Simulation summary

Calculations on a 2D sheet of hafnium(IV) selenide with HSE06 yield an electron affinity of 4.78 eV.
Calculations on Fe(Co)^{×} in Fe2Co (space group R32) (24-atom supercell, Fe-rich conditions) with PBE (remark: doubtful: it includes the strain energy of another functional's geometry) yield a formation energy of 0.35 eV.
Calculations on YSc3Pt4Bi4 (space group P-43m) with PBEsol yield a bulk modulus of 107 GPa.
With PET-MAD-S 1.6 (machine-learned potential), we obtain for Pt4Pd (space group C2/m) a lowest optical phonon at the zone centre (negative if imaginary) of 68.23 cm⁻¹.
With PBE, we obtain for hexagonal caesium magnesium chloride(11-20) surface (film thickness 11.2 Å) a mean distance to the nearest neighbour of 2.701 Å, a distance between the film's outermost nuclei of 10.74 Å and a shortest distance between two atoms of 2.449 Å.
With PBE, we obtain for HfZrC2(110) surface (space group P4/mmm) (film thickness 7.0 Å) a work function of 3.91 eV.
With PBE, we obtain for the (100) surface of rutile TiO2 (space group P42/mnm) (9.3 Å film) an ionization potential of 7.68 eV. As measured, TiO2 (P42/mnm) has an ionisation energy of 7.36 eV (single crystal, (001) face, photoelectron spectroscopy).
Calculations on a slab model of the (110) surface of thallium monoiodide (around 15 Å in thickness) with HSE06@PBE yield an electron affinity of 3.71 eV.
Calculations on a neutral Hf vacancy in FeB-type HfSi (space group Pnma) (32-atom cell) with PBEsol yield a density of states within about 0.4 eV of the Fermi level of 0.355 states/eV per atom.
With PBEsol, we obtain for orthorhombic TiNiSi(010) surface (space group Pnma) (film thickness 7.3 Å) a surface energy of 2.83 J/m2.
With r2SCAN+rVV10, we obtain for neutral vanadium on the Li site in Li2VAlO4 (space group Pmmn) (supercell size: 32 atoms) (remark: doubtful: the result may have an error that comes from the set-up or the analysis) a calculated widest gap near the Fermi level of 0.577 eV.
With PET-OMAD-S (machine-learned potential), we obtain for YSc2AlGa2N6 (space group Pmm2) (remark: doubtful: the cell and its end members may not have kept one structure) an energy of mixing from YSc3Ga2N6 and YAl3Ga2N6 in the Pmm2 structure of 18.74 meV/atom.
With WC, we obtain for the (100) surface of TaReSi4 (space group C2/m) (4.0 Å film) a calculated band gap of 0.00 eV.
With SCAN, we obtain for the (11-20) surface of InGaAlSb3 (space group P3m1) (8.9 Å film) an ionization potential of 4.81 eV.
Calculations on Na2Au2PbGe (space group Cm) with PET-OMat-S (machine-learned potential) yield a shear modulus (Hill average) of 14.87 GPa and a Young's modulus (Hill average) of 39.70 GPa.
Calculations on the (11-20) surface of delafossite AgAlO2 (space group R-3m) (7.3 Å film) with HSE06@PBE yield a calculated band gap of 2.67 eV. Experimentally, bulk AgAlO2 (3-layer polytype, R-3m) has a band gap of 3.2 eV (powder, diffuse reflectance).
Calculations on Vac(Ga)^{×} (next to 1 N and 3 P) in GaAlNP (space group P3m1) (32-atom supercell, -1% in-plane biaxial strain, (0001)-oriented in the ordered crystal's frame, pure-element reservoirs) with r²SCAN (remark: doubtful: it includes the strain energy of another functional's geometry) yield a formation energy of -0.39 eV.
With LDA, we obtain for H(i)^{×} in L12 Ag3In (32-atom supercell, In-rich conditions) a formation energy of 0.53 eV.
Calculations on the (100) surface of Zn3SSe2 (space group Cmc21) (5.9 Å film) with PBE+D3(BJ) yield an electron affinity of 3.49 eV.
With revTPSS, we obtain for hafnium germanate(100) surface (space group Cmmm) (film thickness 9.8 Å) an ionization potential of 7.70 eV.
With PW91, we obtain for wurtzite copper monochloride(11-20) surface (film thickness 3.8 Å) a surface energy of 0.12 J/m2.
Calculations on gallium(III) antimonide with PBEsol (remark: doubtful) yield a density of 5.567 g/cm³. Experiment gives GaSb (F-43m) a density of 5.619 g/cm³ (sphalerite).
Calculations on Ge(Sn)^{×} (4-fold site) in Sn2Si3C2Ge3 (space group Cm) (supercell size: 30 atoms) with r²SCAN yield a density of states within about 0.4 eV of the Fermi level of 0.124 states/eV per atom.
Calculations on N substituting for C (next to 3 Hf and 3 Ti) in Hf3TiC4 (space group R-3m) (1 in 16) with PBE yield a lattice constant a of 3.239 Å, a lattice constant c of 31.61 Å, a mean distance from the doped site to its 6 nearest neighbours of 2.274 Å and a change in volume per atom of -0.385 %.
Calculations on HfZr2Ti3N6 (space group C2/m) with PBEsol yield a density of states within about 0.4 eV of the Fermi level of 0.414 states/eV per atom.
Calculations on FeCoNi (space group P3m1) with EAM (force field) yield a lowest optical phonon at the zone centre (negative if imaginary) of 114.9 cm⁻¹.
Calculations on NiSi2 (space group Fm-3m) with PBE yield a density of states within about 0.2 eV of the Fermi level of 0.287 states/eV per atom and a mean Fermi velocity of 6.626 10⁵ m/s.
Calculations on InGaSeTe (space group P3m1) with MACE-MPA-0+D3(BJ) (machine-learned potential) yield a shear modulus (Hill average) of 14.72 GPa, a Young's modulus (Hill average) of 37.88 GPa, an elastic constant C11 of 63.19 GPa, an elastic constant C12 of 21.90 GPa, an elastic constant C13 of 13.67 GPa and an elastic constant C33 of 46.19 GPa.
Calculations on Cd substituting for Bi (site 2 of 2) in a sheet of GeBi2Te4 (1 in 8) with PBE (remark: doubtful) yield a net spin moment of the cell of 0.000 μB and a largest spin moment on one atom of 0.000 μB.
With PBE+D3(BJ), we obtain for H4NBr(110) surface (space group P-43m) (film thickness 14.0 Å) an electron affinity of 1.79 eV.
Calculations on Sn(Sb) in Ga4PAs2Sb (space group I-4) (sublattice concentration 1/4) with LDA yield a calculated gap between filled and empty levels of 0.000 eV and a calculated widest gap near the Fermi level of 0.204 eV.
With AM05, we obtain for the (001) surface of Ge2Si3 (space group C2/m) (5.3 Å film, hydrogen-capped) (remark: doubtful: it includes the strain energy of another functional's geometry) a surface energy relative to the bulk and H2 molecules of 0.308 J/m².